First-principles data

alpha-trigermanium tetranitride, +1.5% biaxial strain in the (11-20) plane by PBEsol → mean in-plane stress, positive in tension 4.841 GPa
Ta3Sn [Pm-3m] by PET-OMat-S (machine-learned potential) → volume 19 Å³ per atom [experiment: Ta3Sn (Pm-3n): volume 18.36 Å³/atom (diffraction)]
carobbiite (potassium fluoride), -1% uniaxial strain along [001] by PBE+D3(BJ) → volume 19 Å³ per atom [experiment: unstrained KF (Fm-3m): volume 19.11 Å³/atom (diffraction)]
BaSrCoNiO₅ [No. 47], at 4 GPa by PBE → volume 13 Å³ per atom
Nb₄AsP₃ [No. 1] by PBE → formation energy -0.9 eV per atom
Al3P2As [P3m1] by PET-MAD-S 1.6 (machine-learned potential) → formation energy -0.7 eV per atom
InBSb₂ [No. 160], at 4.5 GPa by r2SCAN → density of states within about 0.2 eV of the Fermi level 0.188 states/eV per atom, mean Fermi velocity 4.525 10⁵ m/s
L12 Ni₃Fe by LDA (remark: doubtful: it includes the strain energy of another functional's geometry) → energy relative to the R-3m structure -64.08 meV/atom
w-boron nitride [No. 186], +0.5% uniaxial strain along [0001] by non-SCC DFTB (tight binding) → energy relative to the unstrained cell 0.335 meV/atom, uniaxial stress, positive in tension 3.360 GPa
Co₄NiSi₁₀ [No. 12], -0.8% uniaxial strain along [001] by PET-OMat-S (machine-learned potential) → volume 13 Å³ per atom
sodium monoxide [No. 224] by HSEsol → calculated band gap 1.8 eV
1T-hafnium(IV) sulfide, +2.4% biaxial strain in the (0001) plane by PBE+D3(BJ) → energy relative to the unstrained cell 12.23 meV/atom, mean in-plane stress, positive in tension 3.747 GPa
SrGaGeH [No. 156] by PBE (remark: without LO-TO splitting) → highest zone-center phonon frequency 1096 cm⁻¹
CdHgZn2S4 [Cm], at 3 GPa by PBE+D3(BJ) → calculated band gap 0.9 eV
Ba2SnPbO6 [I4/m] by SevenNet-l3i5 (machine-learned potential) → lowest optical phonon at the zone centre (negative if imaginary) 13.63 cm⁻¹
GeSnSeTe [P-6m2] by LDA (remark: doubtful: it includes the strain energy of another functional's geometry) → formation energy -0.1 eV per atom